Simulation summary

With SevenNet-0 (machine-learned potential), we obtain for U2Co3Al in P63/mmc (remark: without LO-TO splitting) a highest zone-center phonon of 383 cm-1.
Calculations on MgPdGa in I4mm, tetragonal with GGA-PBEsol (remark: without LO-TO splitting) yield a highest zone-center phonon of 295 cm-1.
Calculations on ordered Zr0.5Ti1.5N in Imma, orthorhombic with SevenNet-l3i5 (machine-learned potential) (remark: without LO-TO splitting) yield a highest zone-center phonon of 528 cm-1.
With GGA-PBEsol, we obtain for AgHg5Cu in I4mm (remark: without LO-TO splitting) a highest zone-center phonon of 141 cm-1.
With MACE-MPA-0 (machine-learned potential), we obtain for La2CoLiC in P4/mmm, tetragonal (remark: without LO-TO splitting) a highest zone-center phonon of 713 cm-1.
Calculations on BaAu5 in P6/mmm, hexagonal with MACE-MPA-0 (machine-learned potential) (remark: without LO-TO splitting) yield a highest zone-center phonon of 126 cm-1.
With GGA-PBEsol, we obtain for La3ScPt4 in P4/mmm, tetragonal (remark: without LO-TO splitting) a highest zone-center phonon of 232 cm-1.
With PET-OMAD-S (machine-learned potential), we obtain for Sc2Ir in I4/mcm, tetragonal (remark: without LO-TO splitting) a highest zone-center phonon of 237 cm-1.
With HSE, we obtain for TaMo15 in Pm-3m, cubic (remark: without LO-TO splitting) a highest zone-center phonon of 279 cm-1.
With PET-MAD-S 1.6 (machine-learned potential), we obtain for Ca2AuC in Cmcm, orthorhombic (remark: without LO-TO splitting) a highest zone-center phonon of 437 cm-1.
With HSE06+D3(BJ), we obtain for C5H5I3GaN in P2_1/c, monoclinic (remark: without LO-TO splitting) a highest zone-center phonon of 3229 cm-1.
With r²SCAN, we obtain for silver copper sulfide in Cmcm, orthorhombic (-3% equibiaxial strain in (001), other strain components zero) (remark: without LO-TO splitting) a highest zone-center phonon of 330 cm-1.
Calculations on rock-salt indium phosphide in Fm-3m, cubic with LDA (remark: without LO-TO splitting) yield a highest zone-center phonon of 177 cm-1. In the lab, InP (zinc blende, F-43m) shows a highest zone-centre phonon of 302 cm⁻¹ (confocal micro-Raman).
With SevenNet-l3i5 (machine-learned potential), we obtain for ordered Cs0.25Rb0.25K0.5CaBi in I4mm, tetragonal (remark: without LO-TO splitting) a highest zone-center phonon of 196 cm-1.
Calculations on FeCoZn in P63/mmc with PET-OMat-S (machine-learned potential) (remark: without LO-TO splitting) yield a highest zone-center phonon of 269 cm-1.
With PET-OMat-S (machine-learned potential), we obtain for Nb7Ti in I4/mmm, tetragonal (remark: without LO-TO splitting) a highest zone-center phonon of 216 cm-1.
Calculations on ordered Hf0.6Zr0.4N in C2/m, monoclinic with PET-OMAD-S (machine-learned potential) (remark: without LO-TO splitting) yield a highest zone-center phonon of 555 cm-1.
Calculations on TaNbInB in P-3m1 with GGA-PBEsol (remark: without LO-TO splitting) yield a highest zone-center phonon of 704 cm-1.
With SOGGA11, we obtain for Fe2CrMn in Fm-3m, cubic (remark: without LO-TO splitting) a highest zone-center phonon of 247 cm-1.
With PET-OMat-S (machine-learned potential), we obtain for Ti3NbZn8 in P3m1 (remark: without LO-TO splitting) a highest zone-center phonon of 304 cm-1.
With SevenNet-0 (machine-learned potential), we obtain for Na3CrO4 in I-42m, tetragonal (remark: without LO-TO splitting) a highest zone-center phonon of 731 cm-1.
With PET-OMAD-S (machine-learned potential), we obtain for Cs2GeClBr3 in Immm, orthorhombic (remark: without LO-TO splitting) a highest zone-center phonon of 122 cm-1.
Calculations on Co7Ir in P-6m2, hexagonal with MACE-MPA-0 (machine-learned potential) (remark: without LO-TO splitting) yield a highest zone-center phonon of 238 cm-1.
With PET-MAD-S 1.6 (machine-learned potential), we obtain for ordered Ca2Zn0.5Cd0.5 in P4/nmm, tetragonal (remark: without LO-TO splitting) a highest zone-center phonon of 173 cm-1.
Calculations on KReF6 in Fm-3m, cubic with GGA-PBEsol (remark: without LO-TO splitting) yield a highest zone-center phonon of 678 cm-1.
With PET-MAD-S 1.6 (machine-learned potential), we obtain for Ti6IrCu in I4/mmm, tetragonal (remark: without LO-TO splitting) a highest zone-center phonon of 267 cm-1.
With SevenNet-0 (machine-learned potential), we obtain for NaIn2Br3 in Immm (remark: without LO-TO splitting) a highest zone-center phonon of 143 cm-1.
With MEAM (force field), we obtain for TiNi3 in I4/mmm, tetragonal (remark: without LO-TO splitting) a highest zone-center phonon of 338 cm-1.
Calculations on LiZrRhPb in F-43m, cubic with rVV10 (remark: without LO-TO splitting) yield a highest zone-center phonon of 343 cm-1.
With PET-MAD-S 1.6+D3(BJ) (machine-learned potential), we obtain for GaBN2 in P-4m2 (remark: without LO-TO splitting) a highest zone-center phonon of 961 cm-1.
Calculations on Ir3PdCu2 in P4mm, tetragonal with SevenNet-l3i5 (machine-learned potential) (remark: without LO-TO splitting) yield a highest zone-center phonon of 239 cm-1.
With MACE-MPA-0 (machine-learned potential), we obtain for Y8InSb3Te4 in R-3m, rhombohedral (remark: without LO-TO splitting) a highest zone-center phonon of 161 cm-1.